Simulation summary

Crystal; Symmetry; System; Functional; Remark; Result; lab value
tantalum tin oxide Ta₂SnO₆; C2/m, No. 12; -; r²SCAN; -; "d_min(Sn–first shell) 2.469 Å; distance from Sn to its farthest first-shell neighbor 2.497 Å"; -
Ga₂SSeTe; Cm, No. 8; -; vdW-DF2; -; frequency of the lowest Γ-point optical mode (negative values denote imaginary frequencies) 48.28 1/cm; -
RaSb₂O₆; P-31m, No. 162; -; GGA-PBEsol; -; harmonic mean of the directional hole effective masses 2.056 mₑ; -
Mg₂Zn₅S₅Se₂; R3m, No. 160; -; GGA-PBEsol; -; enthalpy of formation -0.93 eV per atom; -
SnSe (tin selenide); P6₃mc, No. 186; -; LDA; -; relative energy E_rel (reference: I4/mmm structure) 120.2 meV atom⁻¹; -
L12 Fe3Pt; Pm-3m; +1.5% uniaxial strain along [110]; r²SCAN; -; "Fermi velocity averaged over the Fermi surface 3.970 10⁵ m/s; near-EF spin polarization -65.59 %; largest atomic spin magnetic moment 3.068 μ_B; uniaxial stress (tension positive) -5.210 GPa"; unstrained Fe3Pt (Cu3Au type, Pm-3m): ordered moment 2.7 μB (for Fe, 4.2 K, atomically ordered)
lead niobium oxide Pb₂Nb₂O₇; C2/m, No. 12; -; r²SCAN; -; harmonic mean of the directional hole effective masses 0.727 mₑ; -
gold indium bismuth antimonide Au₉In₃Bi₂Sb; R3, No. 146; external pressure of 2 GPa; r²SCAN; -; "length of lattice vector a 8.008 Å; unit-cell parameter c 18.14 Å; density ρ 13.14 g cm⁻³; mean nearest-neighbor separation 2.755 Å; d_min(In–first shell) 2.739 Å; distance from In to its farthest first-shell neighbor 3.535 Å"; -
ScSeTe; P-1, No. 2; -; SevenNet-l3i5 (machine-learned potential); -; frequency of the lowest Γ-point optical mode (negative values denote imaginary frequencies) 59.36 1/cm; -
TiRu4Ge3; Pmmm; -; PET-MAD-S 1.6 (machine-learned potential); -; mean atomic volume 13.8 A^3/atom; -
palladium silicide Pd₃Si₄; R-3m, No. 166; ε_biax = -2.4% in the (0001) plane; r²SCAN; -; "length of lattice vector a 3.708 Å; unit-cell parameter c 27.21 Å; density ρ 6.638 g cm⁻³; mean nearest-neighbor separation 2.486 Å; d_min(Si–first shell) 2.469 Å; distance from Si to its farthest first-shell neighbor 2.543 Å"; -
iron aluminum silicide Fe₆AlSi; P-6m2, No. 187; -; GGA-PBEsol; -; net magnetization 1.48 Bohr magnetons per atom; Fe3Al0.5Si0.5 (alloy, Fm-3m): saturation moment per atom 1.18 μB (spontaneous magnetisation at 300 K, vibrating sample magnetometer)
Li2CdPbO4; P2/m; -; GGA-PBEsol; doubtful: it relaxed to a cell whose proportions differ from the given one's by over 8%; bulk modulus K 87 GPa; -
intermetallic Ba₂CuPd₃Zn₄; C222, No. 21; -1% [100] uniaxial strain; r²SCAN; -; calculated VBM–CBM gap 0.00 eV; -
zinc-blende MgSe; F-43m; -; PET-MAD-S 1.6 (machine-learned potential); -; bulk modulus K 47 GPa; MgSe (Fm-3m): bulk modulus 62.8 GPa (powder, energy-dispersive X-ray diffraction under pressure)
HgZn4SeTe4; Cm; -; GLLB-SC; -; harmonic mean of the directional hole effective masses 0.418 mₑ; -